Crystal	Symmetry	System	lab value	Functional	Remark	Result
LiKTe2	P6_3/mmc	at a pressure of 1.5 GPa	-	PBE	-	volume 33 Å³/atom
zircon-type ScPO4	-	under uniaxial strain of -1.5% in the [110] direction	-	r2SCAN	-	calculated smallest direct gap 5.574 eV
NiAs-type VP	-	-	formation enthalpy -1.322 eV/atom (298 K)	PBEsol	-	energy of formation -0.9 eV/atom
Ga3PSb2	P3m1	under uniaxial strain of +2% in the [11-20] direction	-	PBEsol	-	lattice constant a 4.169 Å; lattice constant c 10.19 Å; density 5.168 g/cm³; mean distance to the nearest neighbour 2.498 Å; shortest distance from Sb to its first shell of neighbours 2.594 Å; longest distance from Sb to its first shell of neighbours 2.651 Å
Mn3Co5	Im-3m	-	-	PBEsol	-	volume 11 Å³/atom
MnZn3	Pm-3m	at the lattice parameters of Ni3Mn	unstrained MnZn3 (α): ordered moment 2.5 μB (for Mn, neutron diffraction)	r2SCAN	-	density of states within about 0.2 eV of the Fermi level 0.425 states/eV per atom; mean Fermi velocity 5.925 10⁵ m/s; spin polarisation near the Fermi level -18.51 %; largest spin moment on one atom 2.817 μB
CuAgYBaO5	P4mm	(001) biaxial strain, ε = +0.5%	-	SCAN	doubtful	density of states within about 0.2 eV of the Fermi level 0.287 states/eV per atom
LaIr5	P6/mmm	-	volume 17.63 Å³/atom (diffraction)	CHGNet 0.3.0 (machine-learned potential)	-	volume 18 Å³/atom
Ni4CoSi10	Immm	biaxially strained by +2% in the (010) plane, cell otherwise fixed	-	PBEsol	-	calculated band gap 0.0 eV
AlAg	R-3m	under uniaxial strain of -3% in the [1-100] direction	-	PBE	-	density of states within about 0.2 eV of the Fermi level 0.326 states/eV per atom
TiZrLi4Si2O10	P4mm	biaxially strained by +2.4% in the (001) plane, cell otherwise fixed	-	RPBE	-	calculated band gap 3.1 eV
δ-MoN	P63mc	+1.6% biaxial strain in the (0001) plane	-	LDA	-	density of states within about 0.4 eV of the Fermi level 0.377 states/eV per atom
Zr8C3N5	C2/m	C2/m order with 46% unlike pairs	-	r²SCAN+rVV10	-	density of states within about 0.4 eV of the Fermi level 0.260 states/eV per atom; energy relative to the Cm order -6.317 meV/atom
Nb2LaKO6	P4/mmm	-	-	PBEsol	-	density 5.912 g/cm³; mean distance to the nearest neighbour 2.160 Å; lattice constant a 4.025 Å; lattice constant c 7.971 Å; mean distance from the Nb site to its 6 nearest neighbours 2.010 Å
ZrHf3S5Se3	Cm	biaxially strained by +1% in the (100) plane, cell otherwise fixed	-	r²SCAN+D3(BJ)	-	hole mass (harmonic mean over directions) 0.316 m_e; energy relative to the unstrained cell 2.352 meV/atom; mean in-plane stress, positive in tension 1.575 GPa
WSe2	-	two-dimensional crystal	-	HSE06@PBE	-	calculated smallest direct gap 2.004 eV
rocksalt HfC	-	under uniaxial strain of -2% in the [001] direction	-	MACE-MPA-0 (machine-learned potential)	-	volume 12 Å³/atom
GaCuSSe	Cc	(100) biaxial strain, ε = -2.4%	-	PET-MAD-S 1.6 (machine-learned potential)	-	volume 20 Å³/atom
zincblende InSb	F-43m	-	density 5.782 g/cm³ (sphalerite, X-ray density)	PBEsol	doubtful	density 5.665 g/cm³
BiSbSeTe2	R3m	-	-	HSE06	-	calculated smallest direct gap 0.277 eV
HfTaSe4	P2/m	+2.4% biaxial strain in the (100) plane	-	PBE+D3(BJ)	-	lowest optical phonon at the zone centre (negative if imaginary) 71.46 cm⁻¹
AlGa6P2As5	R3m	under uniaxial strain of +1% in the [0001] direction	-	LDA	-	mean electron mass 0.05 m_e
CsCl-type AlCo	-	at a pressure of 5 GPa	-	PBE	doubtful	mean Fermi velocity 3.020 10⁵ m/s
BaNiO3-type TiBaS3	-	at a pressure of 4.5 GPa	TiBaS3 (P63/mmc) at ambient pressure: volume 22.92 Å³/atom (diffraction)	SevenNet-0 (machine-learned potential)	-	volume 22 Å³/atom